DFT results

Task: estimate the r2SCAN meta-GGA result for Ba7SrAl16O32 (P1).
Answer: magnetic moment 0.00 μ_B/atom

Task: estimate the r2SCAN meta-GGA result for Ca23CuHf4O32(110) (Cm).
Answer: surface energy per unit area 0.82 J m⁻²

Q: What does r2SCAN meta-GGA give for CaY2Te4 (P2/m)?
A: The bulk modulus K is 35 GPa.

Q: What does r2SCAN+rVV10 give for orthorhombic ZnSnN2(110) (Pna2_1)?
A: The electron work function is 5.13 eV.
When ZnSnN2 (Pna21) is measured, the work function is 4.04 eV (film, (001) face, UPS).

Q: What does r2SCAN meta-GGA give for a neutral Ti vacancy in rutile (TiO2)?
A: The vacancy-induced change in total magnetic moment is 2 μB.

Task: estimate the r2SCAN meta-GGA result for ScCrC2 (P6_3/mmc).
Answer: crystal density 4.83 g/cc, formation energy ΔEcp relative to the most competing phases 3 meV per atom, crystal binding energy relative to isolated atoms 6.07 eV atom⁻¹ and N(EF) 0.37 per eV per atom

Q: What does r2SCAN meta-GGA give for interstitial H in TiAu4 (I4/m)?
A: The change in total magnetic moment of the cell on adding one H atom is 0.07 μB.

Task: estimate the r2SCAN meta-GGA result for alpha-Ti3AlC2.
Answer: atomic volume 12.7 A^3/atom

Task: estimate the r2SCAN+U result for Ni7MnTa16O48 (C2/m).
Answer: bulk modulus K 208 GPa

Task: estimate the r2SCAN meta-GGA result for Sr5Hg3 (I4/mcm).
Answer: magnetic moment 0.00 μ_B/atom

Task: estimate the r2SCAN meta-GGA result for the (110) surface of Co10AlB3 (Fm-3m).
Answer: surface energy per unit area 2.53 J m⁻²

Task: estimate the r2SCAN meta-GGA result for NiRh3Cd2(10-17) (R-3m) (no spin).
Answer: surface energy per unit area 1.69 J m⁻²